SnGeO4 in P2 | DFT (PBE) | Ge–neighbour distance averaged over the 4 closest atoms 1.774 Å
rhombohedral PbSnSTe(11-20) surface in #160, t_film = 8.6 Å | PW91 (remark: doubtful: it includes the strain energy of another functional's geometry) | surface energy γ 0.19 J/m²
MoSi2-type OsAl2, substitutional Hg on the Al site, biaxial ε∥ = -1.6% on (001), doping level 1/32 | DFT (PBE) (remark: doubtful) | net spin magnetization integrated over the cell 0.222 μ_B | largest local magnetic moment (spin contribution) 0.007 μ_B
rhombohedral Na2Ba6BiSbO12 in #148 | MACE-MPA-0 (machine-learned potential) | volume per atom 17.7 Å³ per atom
trigonal CdHgCa2S4 in #156 | HSEsol | calculated largest Eg near the Fermi energy 1.648 eV | calculated E_gap (HOMO-LUMO) 1.648 eV
rhombohedral Al3InAsSb3 in #160 | DFT (PBEsol) | ρ 4.577 g/cm³ | mean NN distance 2.590 Å | cell length a 8.667 Å | cell length c 10.64 Å | Al–neighbour distance averaged over the 4 closest atoms 2.628 Å | In–neighbour distance averaged over the 4 closest atoms 2.748 Å
Mo4SSe4Te3 in P3m1, neutral S vacancy, 48-atom cell, from the pure elements | MACE-MPA-0+D3(BJ) (machine-learned potential) | E_f 3.47 eV
trigonal In3PSb2(11-20) surface in #156, t_film = 6.8 Å | PET-MAD-S 1.6 (machine-learned potential) | surface energy γ 0.50 J/m²
trigonal Hg3Zn3S4Se2 in #156, substitutional P on the Se site (next to 4 Hg), 1 in every 6 substituted | PET-MAD-S 1.6 (machine-learned potential) | substitutional energy 0.97 eV
monoclinic Mo4Se5S3 in #8, 2D sheet, 2-layer slab | PBE+D3(BJ) | direction-averaged hole mass mh (harmonic mean) 1.210 m0
Ge2SeS, 2D sheet | DFT (PBE) (remark: doubtful: it includes the strain energy of another functional's geometry) | ΔE_mix vs. isostructural 2D GeSe and 2D GeS 2.129 meV per atom
TiVO4 in Cmmm, (100) surface, 6.5 Å film | DFT (PBE) | mean NN distance 1.832 Å | slab thickness d between the centres of the outermost atoms 6.089 Å | smallest interatomic separation 1.737 Å
orthorhombic CoPt2Ni(110) surface in #47, t_film = 6.4 Å | DFT (PBE) | workfunction 5.23 eV
MgZn2O3 in Cm, neutral Mg vacancy (site 1 of 2), 36-atom cell, from the pure elements | MACE-MPA-0 (machine-learned potential) | E_f 6.55 eV
trigonal ScInGa2O6(10-10) surface in #164, t_film = 5.7 Å | DFT (PBEsol) | IP 6.72 eV
rhombohedral Cs2HF(11-20) surface in #166, t_film = 6.6 Å | PBEsol+D3(BJ) (remark: doubtful: it includes the strain energy of another functional's geometry) | surface energy γ 0.35 J/m²
R8 Ge in R-3, Mn substituting for Ge (site 1 of 2), under +2.4% of biaxial strain in the (0001) plane, 6.25% Mn | DFT (PBE) | DOS within ~0.4 eV of EF 0.273 states/eV per atom | spin polarization near the Fermi level 14.91 % | net spin magnetization integrated over the cell 3.189 μ_B | largest local magnetic moment (spin contribution) 3.272 μ_B
orthorhombic LaNiAlSb in #31 | DFT (PBE) | cell length a 4.230 Å | cell parameter along the b axis 6.220 Å | cell length c 6.862 Å | ρ 6.372 g/cm³ | mean NN distance 2.696 Å | smallest interatomic separation 2.439 Å
dhcp cobalt(0001) surface, t_film = 14.1 Å | DFT (PBE) | surface energy γ 2.07 J/m² [observed: Co (phase not stated): mean surface energy 2.282 J/m² (high temperature, printed temperature unit doubtful)]
α-bismuth selenide | PET-OMAD-S+D3(BJ) (machine-learned potential) | volume per atom 26.6 Å³ per atom [observed: volume 28.38 Å³/atom (diffraction)]
trigonal CSi2(11-20) surface in #156, t_film = 4.8 Å | DFT-LDA | workfunction 5.21 eV
NaLiZrMoO6 in R3 | revTPSS (remark: doubtful: it includes the strain energy of another functional's geometry) | formation energy -2.37 eV atom⁻¹
monoclinic PtPdGeSi(010) surface in #11, t_film = 3.6 Å | DFT (r2SCAN) | DOS within ~0.2 eV of EF 0.615 states/eV per atom
tetragonal Cu2NI in #119 | AM05 | DOS within ~0.2 eV of EF 0.669 states/eV per atom | average band velocity magnitude at EF 3.501 10⁵ m/s